Computed values

* YP (P63/mmc): PET-MAD-S 1.6 (machine-learned potential) average volume per atom 28.1 Å3/atom; vs measured: YP (Fm-3m): volume 22.69 Å³/atom (diffraction)
* orthorhombic Cu2SeBr2 (Pmmm, #47), at 2 GPa: rev-vdW-DF2 average volume per atom 24.0 Å3/atom
* hexagonal ZrMoSi (P-62m, #189), at 3 GPa: PET-OMat-S (machine-learned potential) average volume per atom 16.6 Å3/atom
* Sn4C3Ge (P3m1): rev-vdW-DF2 average volume per atom 19.0 Å3/atom
* SnSi7Ge8 (P-4m2): DFT (PBEsol) average volume per atom 22.0 Å3/atom
* trigonal KAgB2H8 (P3m1, #156): PET-MAD-S 1.6 (machine-learned potential) average volume per atom 13.3 Å3/atom
* hexagonal diamond Sn (P63/mmc, #194), -2% biaxial strain in the (11-20) plane: DFT (PBE) average volume per atom 35.8 Å3/atom; vs measured: unstrained Sn (I41/amd): volume 27.05 Å³/atom (diffraction)
* tetragonal ordered SrHf0.5Ti0.5O3 (P4/mmm, #123), at 5 GPa: DFT (PBEsol) average volume per atom 12.5 Å3/atom
* GaAlN2 (P3m1): DFT (r2SCAN) average volume per atom 10.9 Å3/atom
* rhombohedral ordered GaP0.875As0.125 (R3, #146), -1% biaxial strain in the (0001) plane: SevenNet-l3i5 (machine-learned potential) average volume per atom 19.3 Å3/atom
* trigonal ordered Si0.5Ge0.5 (P3m1, #156), +3.6% uniaxial strain along [11-20]: SCAN average volume per atom 21.8 Å3/atom
* NbWZr2Se8 (P3m1), at 6 GPa: GFN1-xTB (tight binding) average volume per atom 19.4 Å3/atom